Computed values

compound  space group  theory  remark  largest local moment [Bohr magnetons]  μ_0M_s [T]  spin polarization ratio at the Fermi energy (absolute value) [%]  magnetic energy difference ΔE = E_other − EFM (lowest-energy other order) [meV per magnetic atom]  observed
Sc4S  R-3m  r²SCAN+rVV10  -  0.54  0.00  0.00  -4  -
Ca3Y  No. 129  r²SCAN+rVV10  the magnetic order is undecided  0.22  0.04  25  1  -
Cr4Al13Si4  No. 216  r²SCAN  -  0.55  0.08  24  25  -
Cd15TcO8Te8  No. 5  r²SCAN  the magnetic order is undecided  1.62  0.05  59  0.0  -
Co3Ru  Fm-3m  r²SCAN  -  2.18  1.84  74  200  -
ErTiSi  P4/nmm  r²SCAN  4f moments left out  0.67  0.09  29  27  ordered moment = 8.4 μB (for Er, 2 K, neutron powder diffraction)
HfMn3  No. 156  PBEsol  -  2.99  0.00  0.00  -25  -
YMnGe  No. 62  r²SCAN  -  3.85  0.00  0.00  -73  -